Simulation summary

PBE predicts that an indium-for-tin substitution in BiSnCu₂ [#187] (1-in-8 replacement) has a lattice parameter a of 4.318 angstrom, a c-axis lattice parameter of 5.151 angstrom, an average bond length at the dopant site (6 nearest neighbors) of 2.810 angstrom and a relative change in mean atomic volume of -0.107 %.

PBEsol predicts that ordered Ca₂Si₀.₅Ge₀.₅ [#123] has a lattice parameter a of 5.031 angstrom, a c-axis lattice parameter of 7.107 angstrom, a density of 2.410 g/cc, an average nearest-neighbor distance ⟨dNN⟩ of 3.078 angstrom and a minimum nearest-neighbour distance of 3.077 angstrom.

Experiment gives In (I4/mmm) a = 3.25, c = 4.95 Å (tetragonal, 298 K). r2SCAN gives In [#139] (remark: doubtful: the cell's symmetry or starting geometry may have kept it from a lower structure) a lattice parameter a of 3.396 angstrom and a c-axis lattice parameter of 4.570 angstrom.

r²SCAN+D3(BJ) predicts that an antimony-for-tungsten substitution (site 2 of 4) in ordered WS₁.₂₅Se₀.₇₅ [#8] (25% Sb-doped) has a lattice parameter a of 25.81 angstrom, a b-axis lattice constant of 3.282 angstrom, a c-axis lattice parameter of 5.866 angstrom, an average bond length at the dopant site (6 nearest neighbors) of 2.648 angstrom and a relative change in mean atomic volume of 6.803 %.

PBEsol gives CuGaAl [F-43m] a lattice parameter a of 5.732 angstrom, a density of 5.651 g/cc, an average nearest-neighbor distance ⟨dNN⟩ of 2.482 angstrom and a minimum nearest-neighbour distance of 2.482 angstrom.

PBEsol gives NaAgH2F4 [C2/m] a lattice parameter a of 9.508 angstrom, a b-axis lattice constant of 3.496 angstrom, a c-axis lattice parameter of 6.336 angstrom, a density of 3.369 g/cc, an average nearest-neighbor distance ⟨dNN⟩ of 1.448 angstrom and a conventional-cell β of 102.2 deg.

PBEsol predicts that SiGe [P3m1] has a lattice parameter a of 3.913 angstrom and a c-axis lattice parameter of 12.92 angstrom.

PBE gives a bismuth-for-germanium substitution (next to 2 Ge, 4 Ni and 2 Pd) in Ni₃PdGe₂Si₂ [#6] (12.5% Bi-doped) a lattice parameter a of 5.454 angstrom, a b-axis lattice constant of 3.457 angstrom, a c-axis lattice parameter of 6.004 angstrom, an average bond length at the dopant site (8 nearest neighbors) of 2.759 angstrom and a relative change in mean atomic volume of 3.071 %.

PBEsol gives a two-dimensional structure of GeSb₂Se₂Te₂ a lattice parameter a of 4.060 angstrom and a vertical height h between the lowest and highest atoms of 10.73 angstrom.

rev-vdW-DF2 predicts that an arsenic-for-selenium substitution in MoSeTe [#164] (1-in-8 replacement) has a lattice parameter a of 3.429 angstrom, a c-axis lattice parameter of 13.38 angstrom, an average bond length at the dopant site (3 nearest neighbors) of 2.537 angstrom and a relative change in mean atomic volume of -0.752 %.

PBE predicts that In substituting for Sn in alpha-PbO2-type SnO2 [Pbcn] (1 in 8) has a lattice parameter a of 4.789 angstrom, a b-axis lattice constant of 5.875 angstrom, a c-axis lattice parameter of 5.345 angstrom, an average bond length at the dopant site (6 nearest neighbors) of 2.178 angstrom and a relative change in mean atomic volume of 1.601 %.

r2SCAN predicts that Sc₅Y₂N₇ [#166] has a lattice parameter a of 3.270 angstrom and a c-axis lattice parameter of 56.06 angstrom.

PBEsol gives TiHfSiGe [#6] a lattice parameter a of 5.170 angstrom, a b-axis lattice constant of 3.677 angstrom, a c-axis lattice parameter of 7.273 angstrom, a density of 8.391 g/cc, an average nearest-neighbor distance ⟨dNN⟩ of 2.545 angstrom and a conventional-cell β of 110.6 deg.

PBEsol predicts that S substituting for Br in Na4PBr [R-3m] (1 in 4) has a lattice parameter a of 4.818 angstrom, a c-axis lattice parameter of 24.07 angstrom, an average bond length at the dopant site (8 nearest neighbors) of 2.929 angstrom and a relative change in mean atomic volume of -4.795 %.

In experiments on CdCuF4 (I4/mcm), a = 5.328, c = 10.32 Å (293 K, diffraction). PBE gives CdCuF4 [I4/mcm] a lattice parameter a of 5.449 angstrom, a c-axis lattice parameter of 10.42 angstrom, a density of 5.410 g/cc, an average nearest-neighbor distance ⟨dNN⟩ of 1.997 angstrom and an average distance d_avg from Cd to the 8 nearest atoms of 2.370 angstrom.

PBEsol predicts that a titanium-for-iron substitution in rhombohedral FeBiO₃ (1-in-6 replacement) has a lattice parameter a of 5.564 angstrom, a c-axis lattice parameter of 13.66 angstrom, an average bond length at the dopant site (6 nearest neighbors) of 1.983 angstrom and a relative change in mean atomic volume of 0.863 %.

PBEsol predicts that NiCoSi₄ [#123] has a lattice parameter a of 3.772 angstrom and a c-axis lattice parameter of 5.333 angstrom.

In experiments on Al3Y (P63/mmc), a = 6.276, c = 4.582 Å (Ni3Sn type, single crystal, X-ray diffraction). r2SCAN predicts that D019 Al₃Y has a lattice parameter a of 6.297 angstrom and a c-axis lattice parameter of 4.558 angstrom.

When Ba2LaCu2TaO8 (P4/mmm) is measured, a = 3.967, c = 12.052 Å (diffraction). r2SCAN gives Ba2LaCu2TaO8 [P4/mmm] a lattice parameter a of 3.973 angstrom and a c-axis lattice parameter of 12.06 angstrom.

As measured, H2NiSO5 (C2/c) has a = 6.829, b = 7.605, c = 7.463 Å (monoclinic kieserite type (alpha), single crystal, 293 K, C2/c setting, single-crystal XRD, on the paper's own axes). PBE predicts that H₂NiSO₅ [#15] has a lattice parameter a of 6.760 angstrom, a b-axis lattice constant of 7.814 angstrom and a c-axis lattice parameter of 7.493 angstrom.

When SnSe (Fm-3m) is measured, a = 5.99 Å (NaCl type, 298 K). When SnSe (Pnma) is measured, the density is 6.179 g/cm³. PBEsol predicts that NaCl-type SnSe has a lattice parameter a of 5.945 angstrom, a density of 6.248 g/cc, an average nearest-neighbor distance ⟨dNN⟩ of 2.973 angstrom and a minimum nearest-neighbour distance of 2.973 angstrom.

PBEsol predicts that a platinum-for-silver substitution in AgTi₂ [#139] (1-in-9 replacement) has a lattice parameter a of 2.912 angstrom, a c-axis lattice parameter of 11.62 angstrom, an average bond length at the dopant site (12 nearest neighbors) of 2.860 angstrom and a relative change in mean atomic volume of -0.665 %.

PBEsol predicts that PtCoSi₂ [#31] has a lattice parameter a of 3.421 angstrom, a b-axis lattice constant of 5.246 angstrom, a c-axis lattice parameter of 5.872 angstrom, a density of 9.775 g/cc, an average nearest-neighbor distance ⟨dNN⟩ of 2.318 angstrom and a minimum nearest-neighbour distance of 2.309 angstrom.

Measurements on InLiSe2 (I-42d) find a = 5.807, c = 11.81 Å (powder). PBEsol predicts that chalcopyrite InLiSe₂ has a lattice parameter a of 5.950 angstrom and a c-axis lattice parameter of 11.68 angstrom.